With HSE, we obtain for monoclinic Ba4Sn2Sb5 (P2/m) a computed band gap of 0.0 eV.

With PBEsol+DMFT, we obtain for rhombohedral Ni3Tl2SeS (R3m) a largest lasting moment of a d shell in the paramagnet of 0.111 μB, a largest instantaneous moment of a d shell of 0.989 μB and a mass enhancement of the quasiparticles of 1.383.

Calculations on rhombohedral CdMg2S2Se (R3m) with PET-OMAD-S (machine-learned potential) yield a lowest optical phonon at the zone centre (negative if imaginary) of 43.46 cm⁻¹.

Calculations on rhombohedral Sc5AgSeS7 (R3m) with DD-r2SCANH yield a computed band gap of 2.6 eV.

With r2SCAN-L, we obtain for orthorhombic W2B3 (Imm2) ((100) biaxial strain, ε = +1%) a computed band gap of 0.0 eV.

With r²SCAN, we obtain for cubic SrZrIrAl (F-43m) a bulk modulus of 114 GPa.

Calculations on HfTi2Zn3 (P4/mmm) with HSE yield a volume of 16 Å³/atom.

With PET-OMat-S (machine-learned potential), we obtain for monoclinic TiAl5TaRe2 (Cm) a shear modulus (Hill average) of 62.48 GPa, a Young's modulus (Hill average) of 164.5 GPa, a Poisson's ratio (Hill average) of 0.316, a longitudinal speed of sound in a polycrystal of 5.148 km/s, a transverse speed of sound in a polycrystal of 2.668 km/s and an elastic Debye temperature of 356.8 K.

Calculations on MnPtPd2 (P4/mmm) with r²SCAN yield a density of states within about 0.2 eV of the Fermi level of 0.822 states/eV per atom, a spin polarisation near the Fermi level of -18.09 %, a shear modulus (Hill average) of 71.44 GPa, a Young's modulus (Hill average) of 189.4 GPa, an elastic constant C11 of 239.9 GPa and an elastic constant C12 of 147.9 GPa.

Calculations on tetragonal Na2TiWN4 (I-4) with PBEsol0+SOC yield a bulk modulus of 76 GPa.

With r2SCAN+rVV10, we obtain for monoclinic Ge5Se2I6 (C2/m) a density of 5.251 g/cm³, a mean distance to the nearest neighbour of 2.795 Å, a lattice constant a of 13.64 Å, a lattice constant b of 4.159 Å, a lattice constant c of 14.45 Å and a β of the conventional cell of 98.11 °.

Calculations on orthorhombic HfNb2Pd15Si3 (Cmmm) with GGA-PBEsol yield a density of states within about 0.4 eV of the Fermi level of 0.618 states/eV per atom.

Calculations on ScHfZr2N4 (P2/m) with RPA@r2SCAN (remark: doubtful: it includes the strain energy of another functional's geometry) yield a formation energy of -1.9 eV/atom.

Calculations on tetragonal Ru2Ni9As (P4/mmm) with MGGAC yield a density of states within about 0.4 eV of the Fermi level of 1.463 states/eV per atom.

Calculations on C2HgN2 (I-42d) (at 2 GPa) with DFT-LDA yield a computed band gap of 4.4 eV.

With PET-MAD-S 1.6 (machine-learned potential), we obtain for tetragonal YAu4Ag2 (I4/mmm) ((001) biaxial strain, ε = +2%) a volume of 20 Å³/atom.

With HSE06+D3(BJ), we obtain for triclinic C3S8 (P-1) (at 3 gigapascals) a volume of 17 Å³/atom. Experiment gives C3S8 (P-1) at ambient pressure a volume of 20.98 Å³/atom (diffraction).

With MACE-MPA-0 (machine-learned potential), we obtain for monoclinic Ti2V4MoWGe4 (Cm) a bulk modulus of 151 GPa.

With GGA-PBEsol, we obtain for tetragonal Sn3C2 (I-4m2) (remark: doubtful) a density of states within about 0.2 eV of the Fermi level of 0.365 states/eV per atom.

With vdW-DF2, we obtain for Nb4SnC3 (P63/mmc) (remark: doubtful: it includes the strain energy of another functional's geometry) a formation energy of -0.4 eV/atom.

Calculations on trigonal Mg2NiO3 (P-3m1) with r²SCAN yield a hole mass (harmonic mean over directions) of 4.589 m_e and a largest spin moment on one atom of 1.620 μB.

With r2SCAN+D3(BJ)-ATM, we obtain for monoclinic C2H8NO2P (P21/c) a volume of 8 Å³/atom.

With r²SCAN, we obtain for cubic Sc2Pd6B (Fm-3m) a density of states within about 0.2 eV of the Fermi level of 0.683 states/eV per atom.

Calculations on SiO2 (P21/c) (-2.25% biaxial strain in the (100) plane, other dimensions held) with DD-RSH-CAM yield a computed band gap of 11.0 eV. When unstrained SiO2 (phase not stated) is measured, the band gap is 9.0 eV (300 K).

Calculations on tetragonal AgZnTaO4 (I-4) with MS-B86bl yield a computed smallest direct gap of 2.686 eV.

Calculations on beta-UCdO4 (uniaxial [001] strain of +0.8%) with SCAN yield an energy relative to the unstrained cell of 1.187 meV/atom and a uniaxial stress, positive in tension of 2.098 GPa.

Calculations on monoclinic Mo4Te7Se (Cm) ((100) biaxial strain, ε = -3.6%) with DFT-LDA (remark: doubtful) yield a hole mass (harmonic mean over directions) of 0.848 m_e.

With GGA-PBEsol, we obtain for MnIr2Sn (Fm-3m) (on the lattice of MnIr2Ga) a net magnetic moment of 1.2 μB/atom.

With PET-MAD-S 1.6 (machine-learned potential), we obtain for monoclinic SbGa3S4Te2 (Cm) (remark: without LO-TO splitting) a highest zone-center phonon frequency of 360 cm-1.

With SG4, we obtain for trigonal BaPb2 (P-3m1) a formation energy of -0.5 eV/atom.

With PET-MAD-S 1.6 (machine-learned potential), we obtain for rhombohedral Hf2Pb2C (R-3m) an elastic constant C11 of 161.3 GPa, an elastic constant C12 of 61.32 GPa, an elastic constant C13 of 32.24 GPa, an elastic constant C33 of 27.96 GPa and an elastic constant C44 of -9.96 GPa.

Calculations on tetragonal Cr2FeGaN (P4/mmm) ((001) biaxial strain, ε = -1.2%) with rMS-RPBEl yield a net magnetic moment of 0.7 μB/atom.